At the DFT-LDA level, ZrWO5 (I4mm) (at 5 GPa) shows a computed lowest direct band-gap energy E_dir of 1.395 eV.
According to GGA-PBE, orthorhombic SnTiBa2O6 (Amm2, no. 38) has a computed lowest direct band-gap energy E_dir of 2.401 eV.
According to revPBE, Zr3Si3N8 (R3) (+1.6% uniaxial strain along [0001]) has a computed lowest direct band-gap energy E_dir of 2.458 eV.
At the HSE06@PBE level, Be4I5Br3 (P1) (-1.5% biaxial strain in the (001) plane, other dimensions held) shows a computed lowest direct band-gap energy E_dir of 5.280 eV.
At the DFT-LDA level, LaBiAl2O6 (P-3m1) (on the lattice of LaYAl2O6) shows a computed lowest direct band-gap energy E_dir of 2.514 eV.
At the HSE06@PBE level, SnGeO4 (R-3m) (on the lattice of SnSiO4) shows a computed lowest direct band-gap energy E_dir of 5.114 eV.
At the PBE0@PBE level, tetragonal ZrHfCaBaO6 (I-4, no. 82) ((100) biaxial strain, ε = -1%) shows a computed lowest direct band-gap energy E_dir of 6.404 eV.
At the HSE06@PBE level, monoclinic TaYO4 (C2/m, no. 12) (ε_[100] = -3%, uniaxial) shows a computed lowest direct band-gap energy E_dir of 6.050 eV. As measured, unstrained TaYO4 (C2/c) has a band gap of 5.0 eV (transmittance).
At the GGA-PBE level, 8H-ZnS shows a computed lowest direct band-gap energy E_dir of 2.030 eV. In experiments on it, the band gap is 3.83 eV (8H).
At the DFT-LDA level, GeBi2Sb2Te7 (P3m1) shows a computed lowest direct band-gap energy E_dir of 0.205 eV.
According to rSCAN, orthorhombic ZrHf2GeO8 (Pmm2, no. 25) (at the lattice parameters of Hf2ZrNbO8) has a computed lowest direct band-gap energy E_dir of 1.190 eV.
At the HSE06+D3(BJ)-ATM level, akimotoite (MgSiO3) (R-3, no. 148) ((0001) biaxial strain, ε = +1.5%) shows a computed lowest direct band-gap energy E_dir of 7.625 eV. Experiment gives unstrained MgSiO3 (enstatite, Pbca) a band gap of 8.8 eV (300 K, normal-incidence specular reflectance).
At the PBEsol0 level, orthorhombic Zr2SrBaO6 (Pmm2, no. 25) shows a computed lowest direct band-gap energy E_dir of 5.843 eV.
At the HSEsol level, orthorhombic MgHgSeTe (Pmm2, no. 25) shows a computed lowest direct band-gap energy E_dir of 1.020 eV.
At the GW (G₀W₀@PBE) level, GeSi3 (P21/m) (at 4.5 GPa) shows a computed lowest direct band-gap energy E_dir of 0.692 eV.
At the r2SCAN+rVV10 level, Ru4GeSi3 (R3) (+1.5% biaxial strain in the (0001) plane) shows a computed lowest direct band-gap energy E_dir of 0.329 eV.